DFT results

When Gd2O3 (gadolinium sesquioxide) in C2/m is calculated with DFT-r2SCAN, the shear modulus μ is 54 GPa and the E is 143 GPa. Experimentally, Gd2O3 (cubic, Ia-3) has a Young's modulus of 124 GPa. Experimentally, Gd2O3 (monoclinic, C2/m) has a shear modulus of 58 GPa (polycrystal, 293 K, zero porosity, read from graph).
We ran HSE06+D3 on ilmenite-type TlSbO3 and found that its magnetic moment per atom is 0.0 Bohr magnetons per atom.
We ran DFT-r2SCAN on Ba2MgUO6 in Fm-3m and found that its magnetic moment per atom is 0.0 Bohr magnetons per atom.
When ThAlGa3BaN6 in P1 is calculated with DFT-HSE06, the calculated direct band gap is 3.40 eV.
We ran DFT-r2SCAN on the (11-22) face of AuCu4Ca in P-6m2 and found that its surface energy γ is 1.3 J/m2.
We ran DFT-PBEsol on Mn5NiN5 in P4/mmm and found that its shear modulus μ is 119 GPa and its E is 303 GPa.
We ran a fit to the RPA's screening (on r2SCAN's bands) on ordered Hf0.5Ti0.5NbO3N in P-1 and found that its screening wave vector is 1.46 Å⁻¹.
We ran DFT-r2SCAN on Pd6CeO8 in Fm-3m and found that its bulk modulus B is 157 GPa.
When the (331) face of Ag2Na in Fd-3m is calculated with DFT-r2SCAN, the surface energy γ is 0.7 J/m2.
We ran DFT-r2SCAN on Li5Al10Nb3V2N20 in P21/m and found that its magnetic moment per atom is 0.0 Bohr magnetons per atom.
When Pb3HfO8 in C2/m is calculated with DFT-HSE06, the calculated bandgap is 1.7 eV.
We ran DFT-r2SCAN on Rh2CaO4 in Pnma and found that its volume per atom is 11 Å³/atom. In the lab, Rh2CaO4 (Pnma) shows a volume of 10.48 Å³/atom (diffraction).